Within HSEsol, gallium replacing aluminum in Ag3Al (space group C2/m) (1 in 8) is found to have a density of states within about 0.4 eV of the Fermi level of 0.243 states/eV per atom.
A neutral oxygen-site vacancy in CuOSc3 (space group Cmcm) (30-atom cell) was studied in HSE06, where its density of states within about 0.4 eV of the Fermi level equals 0.634 states/eV per atom.
Zirconium replacing scandium in NiRu3Sc2 (space group R-3m) (1 in 8) was studied in r²SCAN, where its density of states within about 0.4 eV of the Fermi level equals 0.807 states/eV per atom.
Cadmium replacing zinc in antiperovskite CCo3Zn (25% Cd) was studied in WC, where its density of states within about 0.4 eV of the Fermi level equals 0.990 states/eV per atom, its spin polarisation near the Fermi level equals -26.55 %, its net spin moment of the cell equals 4.117 μB and its largest spin moment on one atom equals 0.376 μB.
Within HSE06, a neutral silver-site vacancy (13-fold site) in Ag3Ca2Sc (space group P4/mmm) (24-atom cell) is found to have a density of states within about 0.4 eV of the Fermi level of 0.628 states/eV per atom.
LaSi8Zr15 (space group Imm2) was studied in mBEEF, where its density of states within about 0.4 eV of the Fermi level equals 0.636 states/eV per atom.
Zinc replacing gold (site 1 of 3) in AuSbSn (space group R3) (1 in 12) was studied in r²SCAN-L, where its density of states within about 0.4 eV of the Fermi level equals 0.454 states/eV per atom.
Within r²SCAN, tantalum replacing copper (site 1 of 2) in famatinite Cu3S4Sb (1 in 12) is found to have a density of states within about 0.4 eV of the Fermi level of 0.266 states/eV per atom.
Within AM05, bromine replacing sulfur (4-fold site) in trivanadium tetrasulfide (V3S4) (space group P6_3/m) (6.25% Br) is found to have a density of states within about 0.4 eV of the Fermi level of 0.551 states/eV per atom.
Within HSE06, a neutral Sn-on-S antisite in CuSn2SeS3 (space group R-3m) (28-atom cell) is found to have a density of states within about 0.4 eV of the Fermi level of 0.203 states/eV per atom.
Ge3Mn5 (space group Im-3m) was studied in r²SCAN, where its density of states within about 0.4 eV of the Fermi level equals 0.737 states/eV per atom, its spin polarisation near the Fermi level equals -31.03 % and its largest spin moment on one atom equals 3.644 μB. In the lab, Ge3Mn5 (hexagonal D8_8 Mn5Si3-type, P63/mcm) shows an ordered moment of 2.6 μB (for Mn, magnetometry).
AgBr2Cl6Cu3 (space group Cm) was studied in optB88-vdW, where its density of states within about 0.4 eV of the Fermi level equals 0.768 states/eV per atom and its largest spin moment on one atom equals 0.000 μB.